DFT results

Compound & Space group & System & Method & Remark & Result & measured \\
\hline
trigonal ordered CdS$_{0.5}$Se$_{0.5}$ & P3m1, trigonal & - & PBE0 & - & computed smallest direct gap 2.098 eV & - \\
wolframite-type scandium tantalate & P2/c, monoclinic & under uniaxial strain of +3% in the [001] direction & GGA-PBE & - & volume 12.1 Å³ per atom & - \\
tetragonal Pt$_{5}$InP & P4/mmm, tetragonal & - & r²SCAN & doubtful: it includes the strain energy of another functional's geometry & energy of formation -0.50 eV per atom & - \\
monoclinic MoMn$_{2}$Al$_{8}$ & C2/m, monoclinic & - & GGA-PBE & - & energy of formation -0.24 eV per atom & - \\
tetragonal EuMnCoAs$_{2}$ & I$\bar{4}$m2, tetragonal & under uniaxial strain of +1.2% in the [110] direction & GGA-PBEsol & - & volume 16.3 Å³ per atom & - \\
cubic perovskite yttrium orthoaluminate & Pm$\bar{3}$m, cubic & - & GGA-PBE & - & elastic constant C44 146.0 GPa; Poisson's ratio (Hill average) 0.221; longitudinal speed of sound in a polycrystal 8.480 km/s; transverse speed of sound in a polycrystal 5.074 km/s; elastic Debye temperature 769.8 K & YAlO3 (Pnma): longitudinal speed of sound 8.127 km/s (isotropic value from measured K); YAlO3 (perovskite structure, Pnma): transverse speed of sound 4.57 km/s (polycrystal) \\
trigonal ordered Ga$_{0.5}$Al$_{0.5}$As & P3m1, trigonal & - & PBEsol0 & - & computed smallest direct gap 1.998 eV & - \\
CrGa4 & C2/m & +2% biaxial strain in the (001) plane & GGA-PBEsol & - & computed band gap 0.00 eV & - \\
hexagonal HfSiC$_{2}$ & P6$_{3}$mc, hexagonal & -0.75% equibiaxial strain in (0001) & GGA-PBEsol & - & lattice constant a 3.319 Å; lattice constant c 10.79 Å; density 7.438 g/cm³; mean distance to the nearest neighbour 1.942 Å; shortest distance from C to its first shell of neighbours 1.855 Å; longest distance from C to its first shell of neighbours 2.229 Å & - \\
monoclinic BiMn$_{2}$VO$_{7}$ & Cm, monoclinic & - & PBE0 & - & net moment 0.73 μB per atom & - \\
tetragonal NbAlC$_{2}$ & P4/mmm, tetragonal & - & GGA-PBE & - & elastic constant C13 142.5 GPa; elastic constant C33 412.9 GPa; elastic constant C44 151.1 GPa; Poisson's ratio (Hill average) 0.241; longitudinal speed of sound in a polycrystal 9.001 km/s; transverse speed of sound in a polycrystal 5.255 km/s & - \\
tetragonal MgLu$_{2}$O$_{4}$ & I4/mmm, tetragonal & at a pressure of 3 GPa & LDA & - & volume 10.7 Å³ per atom & - \\
diamond cubic silicon & - & - & GGA-PBE & - & shear modulus (Hill average) 62.58 GPa; Young's modulus (Hill average) 151.9 GPa; elastic constant C11 152.8 GPa; elastic constant C12 56.37 GPa; elastic constant C44 74.51 GPa & shear modulus 68.1 GPa (Voigt average of single-crystal constants), Young's modulus 160 GPa (roughly), C11 165.7 GPa (single crystal, 298 K, adiabatic), C12 64 GPa (single crystal, 300 K), C44 79.6 GPa (cubic, single crystal, 298 K) \\
4H-tin(IV) sulfide & P6$_{3}$mc, hexagonal & - & GLLB-SC & - & mean electron mass 0.43 electron masses & - \\
tetragonal FeNi$_{3}$ & P4/mmm, tetragonal & - & GGA-PBE & - & density of states within about 0.2 eV of the Fermi level 1.189 states/eV per atom; mean Fermi velocity 2.740 10⁵ m/s; spin polarisation near the Fermi level -66.52 %; largest spin moment on one atom 2.578 μB & FeNi3 (Pm-3m): ordered moment 3 μB (for Fe, ordered alloy, approximate value, neutron scattering) \\
monoclinic TaSbO$_{5}$ & Pm, monoclinic & - & LDA & - & lattice constant a 3.837 Å; lattice constant b 3.813 Å; lattice constant c 6.692 Å; density 6.708 g/cm³; mean distance to the nearest neighbour 1.913 Å; β of the conventional cell 104.6 ° & - \\
orthorhombic AlB$_{7}$N$_{8}$ & Cmm2, orthorhombic & under uniaxial strain of -3% in the [001] direction & PBE+D3(BJ) & - & mean electron mass 0.71 electron masses & - \\
tetragonal Tl$_{2}$Te$_{5}$ & I4/m, tetragonal & -0.8% equibiaxial strain in (110) & GGA-PBEsol & - & energy relative to the unstrained cell 0.784 meV/atom; mean in-plane stress, positive in tension -0.407 GPa & - \\
orthorhombic Na$_{2}$PtO$_{2}$ & Immm, orthorhombic & under uniaxial strain of +0.5% in the [001] direction & rev-vdW-DF2 & - & volume 13.9 Å³ per atom & unstrained Na2PtO2 (Immm): volume 13.71 Å³/atom (diffraction) \\
tetragonal BAlP$_{2}$ & P$\bar{4}$m2, tetragonal & [110]–[001] shear strain: +3% & GGA-PBEsol & without LO-TO splitting & top optical phonon 669 cm⁻¹ & - \\
orthorhombic SrPbTi$_{2}$O$_{6}$ & Imm2, orthorhombic & - & GGA-PBE & - & longest distance from Pb to its first shell of neighbours 3.221 Å & - \\
trigonal W$_{2}$ZrN$_{3}$ & P3m1, trigonal & - & PET-OMAD-S (machine-learned potential) & - & lowest optical phonon at the zone centre (negative if imaginary) 10.68 cm⁻¹ & - \\
CuSO4 & Pmn21 & - & GGA-PBEsol & - & net moment 0.11 μB per atom & - \\
rhombohedral CaNi$_{12}$B$_{6}$ & R$\bar{3}$m, rhombohedral & - & GGA-PBE & - & net moment 0.00 μB per atom & - \\
AsI3 & R-3 & +1.6% uniaxial strain along [1-100] & PBEsol+D3(BJ) & - & computed band gap 2.09 eV & unstrained AsI3 (R-3): band gap 2.31 eV (90 K, indirect, optical absorption) \\
HfSSe & - & nanosheet & LDA & - & electron affinity 5.33 eV & - \\
tin(IV) selenide (SnSe$_{2}$) & - & nanosheet & GGA-PBEsol & - & mean distance to the nearest neighbour 2.710 Å; height between the outermost atoms 3.178 Å; lattice constant a 3.803 Å; mean distance from the Se site to its 3 nearest neighbours 2.710 Å & - \\
rhombohedral CdFeOS & R3m, rhombohedral & under uniaxial strain of -0.5% in the [0001] direction & optB88-vdW & doubtful: the average over energy may be far from the value at the Fermi level itself, and can even change the other way & density of states within about 0.2 eV of the Fermi level 0.695 states/eV per atom & - \\
monoclinic YScAlN$_{3}$ & C2/m, monoclinic & at a pressure of 3 GPa & SCAN & - & computed smallest direct gap 1.542 eV & - \\
tetragonal ordered Ge$_{2.5}$Si$_{0.5}$N$_{4}$ & I$\bar{4}$, tetragonal & - & PET-OMAD-S+D3(BJ) (machine-learned potential) & - & bulk modulus 204 GPa & - \\
tetragonal LaBiFe$_{2}$O$_{6}$ & P4/mmm, tetragonal & - & GGA-PBEsol & - & density of states within about 0.2 eV of the Fermi level 0.502 states/eV per atom; spin polarisation near the Fermi level -66.20 %; largest spin moment on one atom 2.506 μB & - \\
rhombohedral ScSbSe$_{2}$Te & R3m, rhombohedral & under uniaxial strain of +1.5% in the [1$\bar{1}$00] direction & HSEsol & - & computed smallest direct gap 0.712 eV & - \\